Computed values

K$_{2}$Na$_{2}$SeTe (No. 99), substitutional Rb impurity at the Na site, 1-in-8 replacement
functional: DD-RSH-CAM+SOC
computed largest energy gap near the Fermi level: 3.272 eV
computed E$_{LUMO}$ − E$_{HOMO}$: 3.272 eV

Ge2TeS2 (Cc)
functional: GGA-PBEsol
computed largest energy gap near the Fermi level: 0.973 eV
computed E$_{LUMO}$ − E$_{HOMO}$: 0.973 eV

tetragonal plumbous oxide, substitutional Y impurity at the Pb site, 1-in-16 replacement
functional: r²SCAN+rVV10
computed largest energy gap near the Fermi level: 1.553 eV
computed E$_{LUMO}$ − E$_{HOMO}$: 0.000 eV
experiment: undoped PbO (tetragonal, P4/nmm): band gap 1.9 eV (indirect)

La$_{2}$ScAlO$_{6}$ (No. 14), substitutional Lu impurity at the Sc site, 1-in-4 replacement
functional: r²SCAN
computed largest energy gap near the Fermi level: 4.711 eV
computed E$_{LUMO}$ − E$_{HOMO}$: 4.711 eV

In4Al3P6Sb (P1), Ge substituting for P (site 1 of 6), 1 in 12
functional: HSE06
computed largest energy gap near the Fermi level: 1.457 eV
computed E$_{LUMO}$ − E$_{HOMO}$: 0.000 eV

AgHg$_{2}$BSe$_{4}$ (No. 82), substitutional K impurity at the Ag site, 1-in-4 replacement
functional: HSE06
computed largest energy gap near the Fermi level: 0.641 eV
computed E$_{LUMO}$ − E$_{HOMO}$: 0.641 eV

TaNbO$_{4}$ (No. 80), neutral O monovacancy (site 4 of 4), 24 atoms/cell
functional: HSE06
computed largest energy gap near the Fermi level: 0.716 eV
computed E$_{LUMO}$ − E$_{HOMO}$: 0.716 eV

Hf$_{2}$GeSiO$_{8}$ (No. 5)
functional: HSE06@PBE
computed largest energy gap near the Fermi level: 6.574 eV
computed E$_{LUMO}$ − E$_{HOMO}$: 6.574 eV

sodalite-type C4A3, substitutional As impurity at the Al site, dopant: As, 16.7%
functional: r²SCAN0
computed largest energy gap near the Fermi level: 5.687 eV
computed E$_{LUMO}$ − E$_{HOMO}$: 5.687 eV

delafossite AgInO2 (R-3m), Pt substituting for In, 1 in 7
functional: LDA
computed largest energy gap near the Fermi level: 0.221 eV
computed E$_{LUMO}$ − E$_{HOMO}$: 0.000 eV
experiment: undoped AgInO2 (α, delafossite, R-3m): band gap 1.9 eV

GaAl$_{5}$As$_{3}$Sb$_{3}$ (No. 156), substitutional Se impurity at the As site (next to 3 Al and 1 Ga), 1-in-12 replacement
functional: HSE06
computed largest energy gap near the Fermi level: 0.433 eV
computed E$_{LUMO}$ − E$_{HOMO}$: 0.000 eV

AlBAs$_{2}$ (No. 160)
functional: HSE12s+SOC
computed largest energy gap near the Fermi level: 1.321 eV
computed E$_{LUMO}$ − E$_{HOMO}$: 1.321 eV

rock-salt magnesium monoxide
functional: PBE0-1/3
computed largest energy gap near the Fermi level: 8.280 eV
computed E$_{LUMO}$ − E$_{HOMO}$: 8.280 eV
experiment: band gap 7.5 eV (rocksalt, direct)

MgCd$_{2}$Zn$_{3}$S$_{6}$ (No. 156)
functional: TASK
computed largest energy gap near the Fermi level: 3.038 eV
computed E$_{LUMO}$ − E$_{HOMO}$: 3.038 eV

rock-salt lead monoselenide, substitutional Na impurity at the Pb site, dopant: Na, 3.7%
functional: GGA-PBEsol
computed largest energy gap near the Fermi level: 0.280 eV
computed E$_{LUMO}$ − E$_{HOMO}$: 0.000 eV
experiment: undoped PbSe (cubic, Fm-3m): band gap 0.27 eV (300 K)

zinc-blende ZnSe
functional: HSE06
computed largest energy gap near the Fermi level: 2.422 eV
computed E$_{LUMO}$ − E$_{HOMO}$: 2.422 eV
experiment: band gap 2.6 eV (cubic)

Rb$_{2}$KAu$_{3}$Bi$_{2}$ (No. 166), substitutional Te impurity at the Bi site, 1-in-8 replacement
functional: MVS
computed largest energy gap near the Fermi level: 0.658 eV
computed E$_{LUMO}$ − E$_{HOMO}$: 0.000 eV

2H-YCuO2 (P63/mmc), Mn substituting for Cu, 1 in 8
functional: HSE06
computed largest energy gap near the Fermi level: 1.463 eV
computed E$_{LUMO}$ − E$_{HOMO}$: 1.430 eV
total spin moment m$_{s}$ of the cell: 4 Bohr magnetons
largest on-site spin moment: 3.638 Bohr magnetons
experiment: undoped YCuO2 (phase not stated): optical gap 3.5 eV

α-mercury(II) sulfide
functional: r²SCANh
computed largest energy gap near the Fermi level: 2.241 eV
computed E$_{LUMO}$ − E$_{HOMO}$: 2.241 eV
experiment: band gap 2.0 eV (hexagonal, 300 K)

MgZrRhAl (No. 216)
functional: MS1
computed largest energy gap near the Fermi level: 0.626 eV
computed E$_{LUMO}$ − E$_{HOMO}$: 0.626 eV

Cu$_{2}$MnGeS$_{4}$ (No. 121), substitutional Hg impurity at the Cu site, 1-in-8 replacement
functional: HSE06
remark: doubtful: the moment doesn't fit the electron count, so bands are partly filled on this k-mesh
computed largest energy gap near the Fermi level: 1.190 eV
computed E$_{LUMO}$ − E$_{HOMO}$: 0.000 eV
total spin moment m$_{s}$ of the cell: 19.25 Bohr magnetons
largest on-site spin moment: 4.408 Bohr magnetons
experiment: undoped Cu2MnGeS4 (Pmn21): band gap 2.21 eV

4H-carborundum
functional: r²SCAN+SOC
computed largest energy gap near the Fermi level: 2.605 eV
computed E$_{LUMO}$ − E$_{HOMO}$: 2.605 eV
experiment: band gap 3.27 eV (4-layer polytype, optical)

Ga$_{10}$Al$_{6}$PSe$_{13}$S$_{2}$ (No. 156), middle impurity pair
functional: B3LYP
computed largest energy gap near the Fermi level: 1.161 eV
computed E$_{LUMO}$ − E$_{HOMO}$: 1.161 eV

Mg$_{3}$Nb$_{6}$O$_{11}$ (No. 164), substitutional Ta impurity at the Nb site, 1-in-12 replacement
functional: GW (G₀W₀@HSE06)
computed largest energy gap near the Fermi level: 1.444 eV
computed E$_{LUMO}$ − E$_{HOMO}$: 1.444 eV

GeSi$_{4}$ (No. 141)
functional: TPSS
computed largest energy gap near the Fermi level: 0.518 eV
computed E$_{LUMO}$ − E$_{HOMO}$: 0.518 eV
experiment: Si0.8Ge0.2 (alloy, amorphous): optical gap 1.62 eV (film, hydrogenated (a-Si1-xGex:H), glow discharge)

CaSn2S4 (Ama2), neutral Sn-on-S antisite (4-fold site), 28-atom cell
functional: RS-DDH
computed largest energy gap near the Fermi level: 1.405 eV
computed E$_{LUMO}$ − E$_{HOMO}$: 1.405 eV

Cd$_{4}$ZnS$_{4}$Te (No. 8), neutral S monovacancy (site 4 of 4), 30 atoms/cell
functional: HISS
remark: doubtful
computed largest energy gap near the Fermi level: 0.738 eV

RbPbAs (P63mc)
functional: HSE06
computed largest energy gap near the Fermi level: 0.640 eV
computed E$_{LUMO}$ − E$_{HOMO}$: 0.640 eV

Nb$_{4}$Rh$_{5}$As$_{5}$ (No. 5)
functional: HSE06
computed largest energy gap near the Fermi level: 1.474 eV
computed E$_{LUMO}$ − E$_{HOMO}$: 1.474 eV

K2AuSb (Cmcm), Ge substituting for Sb, 1 in 8
functional: GGA-PBEsol
computed largest energy gap near the Fermi level: 0.454 eV
computed E$_{LUMO}$ − E$_{HOMO}$: 0.144 eV

K2B2S7 (P-1)
functional: HSE06
computed largest energy gap near the Fermi level: 3.734 eV
computed E$_{LUMO}$ − E$_{HOMO}$: 3.734 eV

rhombohedral perovskite BiAlO$_{3}$, substitutional Cd impurity at the Bi site, 1-in-8 replacement
functional: GGA-PBEsol
computed largest energy gap near the Fermi level: 3.069 eV
computed E$_{LUMO}$ − E$_{HOMO}$: 0.000 eV